Simulation summary

Calculations on ZnPdZrHf (P4mm) with DFT-PBEsol yield a minimum optical phonon frequency ω_min at the Γ point (imaginary modes negative) of 93.09 cm^-1. Calculations on Ga2O3 (gallium oxide) (Pnma) with DFT-PBEsol (remark: doubtful: the cells may differ in a second way, such as a distortion that only some of them made, so their differences needn't come from the stated change) yield a static dielectric constant of 8.6. Measurements on Ga2O3 (C2/m) find a static permittivity of 10 (approximate). Calculations on Al2ZnSe2S2 (P2) with DFT-r2SCAN yield a V/N of 22.3 Å3/atom. Calculations on PdInAu (R-3m) with DFT-r2SCAN yield a formation energy of -0.24 eV/atom. Calculations on CdScNaH6 (P-6) with DFT-HSE06 yield a formation energy of -0.20 eV/atom. With SevenNet-0 (machine-learned potential), we obtain for Cs5AuO2Se (P4/mmm) a V/N of 38.9 Å3/atom. With r2SCAN-L, we obtain for HgCd2MgSeTe3 (Cm) a calculated VBM–CBM gap of 0.73 eV. Calculations on ordered In0.5Ga0.5P (Cmmm) with optB88-vdW yield a calculated VBM–CBM gap of 0.72 eV. When In0.5Ga0.5P (phase not stated) is measured, the band gap is 1.83 eV (p-type layer in tandem cell). Calculations on MoSTe (C2/m) with DFT-HSE06 yield a calculated VBM–CBM gap of 0.00 eV. With DFT-HSE06, we obtain for SnAg2MgS4 (P-42m) (-2% (001) biaxial strain) a lattice parameter a of 5.549 Å, a unit-cell edge length c of 6.163 Å, a crystallographic density D_x of 4.261 g/cm^3, a mean distance to the closest neighbouring atom of 2.452 Å, a shortest S–neighbor distance in the first coordination shell of 2.407 Å and a longest S–X distance (X = first-shell neighbor) of 2.566 Å. With DFT-PBEsol, we obtain for Ag8SF6 (R-3) (+1.5% (10-10) biaxial strain) a V/N of 15.6 Å3/atom. Calculations on Ga2AgLiSe4 (I-4) with DFT-r2SCAN (remark: without LO-TO splitting) yield a highest phonon wavenumber at q = 0 (without LO–TO splitting) of 326 cm^-1. With PET-MAD-S 1.6+D3(BJ) (machine-learned potential), we obtain for Ga3BSb4 (P-4m2) a minimum optical phonon frequency ω_min at the Γ point (imaginary modes negative) of 56.95 cm^-1. Calculations on β-AuTi3 (Pm-3n) with r2SCAN-L yield an electronic density of states near the Fermi level (within about 0.4 eV) of 1.100 states/eV per atom. Calculations on Al3CoSc3SiGe (P-6) with PBEsol+DMFT yield a calculated VBM–CBM gap of 0.00 eV. With DFT (LDA), we obtain for In4NPAs2 (R3m) (+2% uniaxial strain parallel to [1-100]) a V/N of 23.8 Å3/atom. Calculations on Te (P3121) (-1% uniaxial strain along [0001]) with GW (G0W0 from r2SCAN) yield a calculated VBM–CBM gap of 1.14 eV. In experiments on unstrained Te (P3221), the band gap is 0.33 eV (single crystal, 10 K, absorption edge fitted with exciton theory). Calculations on TaO (tantalum monoxide) (R-3m) with LDA+SOC yield a calculated VBM–CBM gap of 0.00 eV. With DFT-r2SCAN, we obtain for Ca3SrBaTe5 (Cm) a bulk modulus B of 36 GPa. Calculations on Zn2LiRu (Fm-3m) with DFT-PBEsol yield a calculated VBM–CBM gap of 0.00 eV. With DFT-PBEsol, we obtain for ordered Sc0.75Al0.25N (Pm-3m) (external pressure of 6 GPa) a V/N of 10.3 Å3/atom. With rev-vdW-DF2, we obtain for CdPd2Pt (P4/mmm) a minimum optical phonon frequency ω_min at the Γ point (imaginary modes negative) of 111.2 cm^-1. With r2SCAN+D3(BJ), we obtain for γ-InSe (R3m) (-3% biaxial strain in the (0001) plane) a (0001) out-of-plane strain of 2.159 %. With DFT-PBEsol, we obtain for GaCaBa2O (P4/mmm) a V/N of 27.8 Å3/atom.